r²SCAN+rVV10+SOC predicts that WO3 (Pbcn, no. 60) (under 3 GPa) has a volume of 12.5 Å³ per atom. In the lab, WO3 (P21/c) at ambient pressure shows a volume of 13.24 Å³/atom (diffraction).